First-principles data

| Crystal | Space group | Case | measured | Functional | Result |
|---|---|---|---|---|---|
| LiAsI4 | C2/m, #12 | - | - | PBE+D3(BJ) | hole mass (harmonic mean over directions) 0.859 m_e; shear modulus (Hill average) 10.39 GPa; Young's modulus (Hill average) 25.95 GPa; Poisson's ratio (Hill average) 0.249 |
| ordered Sr0.5Ca0.5ZrO3 | Pmm2, #25 | - | - | PBEsol | mean electron mass 0.62 m_e |
| Zr2HfSiO8 | Pmmm, #47 | - | - | MACE-MPA-0 (machine-learned potential) | energy of formation -3.19 eV/atom |
| α-alane (AlH3) | - | -2.4% biaxial strain parallel to (0001), zero out-of-plane strain | - | PBE | mean distance to the nearest neighbour 1.720 Å; shortest distance from Al to its first shell of neighbours 1.720 Å; longest distance from Al to its first shell of neighbours 1.720 Å |
| Ruddlesden–Popper Ti2Sr3O7 | I4/mmm, #139 | - | volume 12.92 Å³/atom (diffraction) | PBEsol | volume 12.8 Å³/atom |
| Al2InN3 | Cc, #9 | +0.75% (010) biaxial strain | - | LAK | mean electron mass 0.27 m_e |
| Cr4CN3 | Cmmm, #65 | - | - | TPSS | net moment 0.94 μB/atom |
| Pt2Se3S | - | sheet | - | PBE | ionization energy 5.81 eV |